[HISS] SnGeS3 (P21/c), on the r2SCAN+rVV10 structure: calculated least direct gap = 2.62 eV; vs measured: band gap 2.23 eV